Experimentally, WSb2O6 (P-1) has a band gap of 2.38 eV (nanostructure, UV-vis absorption edge of a suspension). Within DFT-r2SCAN, WSb2O6 (P21/c) is found to have a theoretical energy band gap of 2.17 eV. Within DFT-HSE06, Y2ZnSe4 (#227) is found to have a theoretical energy band gap of 1.08 eV. Within DFT-r2SCAN, LuYAl2O6 (#73) is found to have a theoretical energy band gap of 4.89 eV. Within DFT-r2SCAN, Na6LiScAl2Sn2O12 (#12) is found to have a theoretical energy band gap of 4.02 eV. In2Ga4Al2SbAs7 (#6) was studied in G0W0 with spin-orbit coupling, where its theoretical energy band gap equals 1.21 eV. Within an optimally tuned hybrid with spin-orbit coupling, Ca7PbSe6S2 (#123) is found to have a theoretical energy band gap of 1.95 eV. Within DFT-r2SCAN, LiAgZn4Al2O8 (#6) is found to have a theoretical energy band gap of 1.47 eV. CdPd7BrF15 (#146) was studied in r²SCAN0, where its theoretical energy band gap equals 3.72 eV.